Calculations on B2 MnHg with PBEsol yield a magnetic moment of 0.00 μB per atom.
Calculations on hafnium titanate (HfTiO4) (P-421m) (uniaxial strain ε = +0.5% along [100]) with r2SCAN (remark: doubtful) yield an electron effective mass m* of 3.48 mₑ.
As measured, SrHfO3 (orthorhombic perovskite, Pnma) has a longitudinal speed of sound of 6118 m/s (ceramic, 298 K, 91% dense, ultrasonic pulse-echo), a transverse speed of sound of 3531 m/s (ceramic, 298 K, 91% dense, ultrasonic pulse-echo) and a Debye temperature of 490 K (ceramic, from elastic constants, 91% dense, ultrasonic pulse-echo). Calculations on cubic perovskite strontium hafnate with WC yield a Hill-averaged Poisson ratio of 0.251, a speed of sound (longitudinal, polycrystalline) of 6.417 km/s, a speed of sound (shear waves, polycrystal) of 3.700 km/s and a Debye temperature (elastic) of 508.8 K.
With MACE-MPA-0 (machine-learned potential), we obtain for Sn3C2Ge (Cm) a Debye temperature (elastic) of 266.7 K.
With MACE-MPA-0+D3(BJ) (machine-learned potential), we obtain for Al3P2As (Cc) a formation enthalpy of -0.53 eV per atom.
With PBEsol, we obtain for PtAu (Pm) an average volume per atom of 15.9 Å³/atom.
Calculations on Mg3ZnO4 (R-3m) with r²SCANh yield a calculated minimum direct energy gap of 4.788 eV.
With PBE+D3(BJ), we obtain for SnHf2MoS8 (P3m1) an average volume per atom of 20.5 Å³/atom.
With MACE-MPA-0 (machine-learned potential), we obtain for MnFe2Pt (P-6m2) a bulk modulus B0 of 140 GPa.
Calculations on CoAuGa2Al2 (R-3m) with r2SCAN yield a formation enthalpy of -0.28 eV per atom.
Measurements on NaS (P63/mmc) find a density of 2.05 g/cm³ (β, Li2O2 type) and a = 4.494, c = 10.228 Å (β, Li2O2 type, X-ray diffraction). Calculations on beta-NaS (P63/mmc) with PBEsol yield a ρ of 2.119 g cm⁻³, a ⟨dNN⟩ of 2.512 Å, an a of 4.455 Å, a unit-cell parameter c of 10.04 Å and a shortest interatomic distance involving Na of 2.790 Å.
With r²SCAN+D3(BJ), we obtain for Ga3AlN4 (R-3m) (ε_biax = +1.5% in the (0001) plane, all other strains zero) a hole effective mass mh* harmonically averaged over directions of 0.713 mₑ.
With LDA (VWN), we obtain for zinc selenide (ZnSe) (P63/mmc) (remark: doubtful: it includes the strain energy of another functional's geometry) a ΔE relative to the ZB phase of 279.5 meV/atom.
Measurements on unstrained Zn (hcp, P63/mmc) find a density of 7.1 g/cm³ (298 K). Measurements on unstrained Zn (hexagonal, P63/mmc) find a = 2.665, c = 4.946 Å. With PBEsol, we obtain for hcp zinc (P63/mmc) (+2.25% (11-20) biaxial strain) an a of 2.648 Å, a unit-cell parameter c of 4.879 Å, a ρ of 7.446 g cm⁻³, a ⟨dNN⟩ of 2.587 Å, a shortest Zn–neighbor distance in the first coordination shell of 2.587 Å and a maximum first-shell Zn–neighbour separation r_max of 2.894 Å.
When CsPbBr3 (Pm-3m) is measured, the C44 is 2.45 GPa (at 420 K, by inelastic neutron scattering, on a single crystal). When CsPbBr3 (Pnma) is measured, the Young's modulus is 15.8 GPa. With PET-OMat-S (machine-learned potential), we obtain for cubic cesium lead bromide (Pm-3m) a modulus of rigidity (Hill average) of 7.95 GPa, a polycrystalline Young's modulus (Hill) of 20.84 GPa, a second-order elastic constant C11 of 42.35 GPa, a second-order elastic constant C12 of 6.41 GPa, a second-order elastic constant C44 of 4.27 GPa and a Hill-averaged Poisson ratio of 0.311.
With LDA, we obtain for an isolated sheet of Hf2TeSeS2 (+0.5% equibiaxial in-plane strain) (remark: doubtful) an EA of 5.20 eV.
Calculations on GeSi3O8 (Cmmm) with LAK yield a calculated minimum direct energy gap of 5.080 eV.
With PBE, we obtain for GaAlSb2 (P3m1) (-1.5% (11-20) biaxial strain) an a of 4.350 Å, a unit-cell parameter c of 7.114 Å, a ρ of 4.787 g cm⁻³, a ⟨dNN⟩ of 2.666 Å, a shortest Ga–neighbor distance in the first coordination shell of 2.667 Å and a maximum first-shell Ga–neighbour separation r_max of 2.683 Å.
Calculations on WMoTe4 (Pmmn) (uniaxial strain ε = -1.5% along [001]) with PBE yield an electron effective mass m* of 0.53 mₑ.
Calculations on L21 TiZr2Al with PBE (remark: not the ground state) yield an average volume per atom of 20.0 Å³/atom.
With PBEsol, we obtain for Ni2ZnO4 (I41/a) a DOS within ~0.4 eV of EF of 0.491 states/eV per atom, a spin polarisation near the Fermi level of 80.96 % and a maximum spin magnetic moment on a single atom of 0.747 Bohr magnetons.
With PBE+U, we obtain for VNbO4 (Pmma) (spins alternating (010) planes) a maximum spin magnetic moment on a single atom of 1.536 Bohr magnetons.
With PET-MAD-S 1.6 (machine-learned potential), we obtain for Ge3Si (R-3m) (ε_biax = +1.5% in the (0001) plane, all other strains zero) an E_strain of 5.196 meV/atom and a mean in-plane stress (negative in compression) of 2.414 GPa.
With PBEsol, we obtain for Mn3Fe3Sn2 (P-6m2) (ε_biax = +1% in the (0001) plane, all other strains zero) a magnetic moment of 1.40 μB per atom.